WO3 [P-42_1m] by MACE-MPA-0 (machine-learned potential) -> volume per atom 14 Å³/atom [observed: WO3 (P21/c): volume = 13.22 Å³/atom (diffraction)]
Ni5AgP [P4/mmm] by revTPSS -> DOS near E_F (about ±0.2 eV) 0.988 states/eV per atom
Sc3Ag2 [I4/mmm] by PET-OMat-S (machine-learned potential) -> lowest optical-branch frequency at the BZ center (negative for an imaginary mode) 94.56 cm⁻¹
HfTe [P-6m2] by HISS -> calculated VBM–CBM gap 0.0 eV
SrPb2Te3 [Immm] by EV93 -> calculated VBM–CBM gap 1.6 eV
BaCo2Si [P6_3/mmc] by PBEsol+DMFT -> largest local d moment surviving at long times in the paramagnet 0.462 μB, largest instantaneous d-electron local moment 1.412 μB, mass enhancement factor 1.707
Sn3SeTe2 [P-3m1], +1% uniaxial strain along [0001], other dimensions held by r2SCAN (remark: without LO-TO splitting) -> ω_max(Γ) 139 cm⁻¹
AgAl3In2Se8 [P-4] by vdW-DF-cx -> hole effective mass m_h* harmonically averaged over directions 0.983 mₑ
TaCr8 [I4/mmm], +2.25% shear, axes [100] and [001] by PET-OMat-S (machine-learned potential) -> E_strain 1.752 meV per atom, shearing stress 1.999 GPa
CoRu6 [R-3m] by MACE-MPA-0 (machine-learned potential) (remark: without LO-TO splitting) -> ω_max(Γ) 212 cm⁻¹
TaIr3Al2 [P4/mmm], at 5 GPa by r2SCAN -> volume per atom 14 Å³/atom
PdAuBi2 [P-3m1], at 2 GPa by OFR2 -> volume per atom 23 Å³/atom
Ba3TaSe6 [C2/m] by TPSS (remark: doubtful: it includes the strain energy of another functional's geometry) -> formation energy -1.4 eV/atom
MgZnO2 [C2/m], at 4 GPa by PBEsol -> volume per atom 9 Å³/atom
Ga3BP4 [I-42m], I-42m atomic arrangement by HSE06 (remark: doubtful: it includes the strain energy of another functional's geometry) -> relative energy vs. P-4m2 ordering -59.24 meV per atom
VCo2Si3 [R3m], uniaxial strain ε = +0.5% along [0001] by PBEsol -> DOS near E_F (about ±0.2 eV) 0.443 states/eV per atom, E_strain 0.213 meV per atom, stress along the uniaxial loading direction (positive for tension) 1.301 GPa
Fe7Ni3 [C2/m] by HSE06 (remark: doubtful: it includes the strain energy of another functional's geometry) -> formation energy 0.0 eV/atom
Au2GaSn2 [Cmc2_1] by OFR2 (remark: doubtful: it includes the strain energy of another functional's geometry) -> formation energy -0.1 eV/atom
Sc3Zn4Si4 [Immm], uniaxial strain ε = -1.2% along [010] by PBEsol -> DOS near E_F (about ±0.4 eV) 0.445 states/eV per atom, E_strain 1.103 meV per atom, stress along the uniaxial loading direction (positive for tension) -1.668 GPa
In2Si2O7 [Fd-3m], at 15 GPa by SCAN+rVV10 -> hole effective mass m_h* harmonically averaged over directions 1.538 mₑ
V4MoSi3 [I4/mcm] by r2SCAN -> ρ 6.014 g cm⁻³, mean NN distance 2.442 Å, unit cell dimension a 9.386 Å, lattice parameter c 4.814 Å, average distance from the V site to its 15 nearest neighbors 2.808 Å
LiCuSO4 [I-4] by MACE-MPA-0 (machine-learned potential) -> second-order elastic constant C44 17.25 GPa, ν_VRH 0.390, speed of sound (longitudinal, polycrystalline) 4.419 km/s, polycrystalline transverse sound velocity 1.879 km/s, Debye temperature from elastic wave velocities 270.3 K
Ca2FeO3Br [P4/nmm] by rVV10 (remark: not the ground state) -> formation energy -2.4 eV/atom
RuFe2AlC [P4/mmm], two-up, one-down spin sequence by r2SCAN (remark: doubtful) -> energy relative to the FM-initialized state -3.979 meV per Fe atom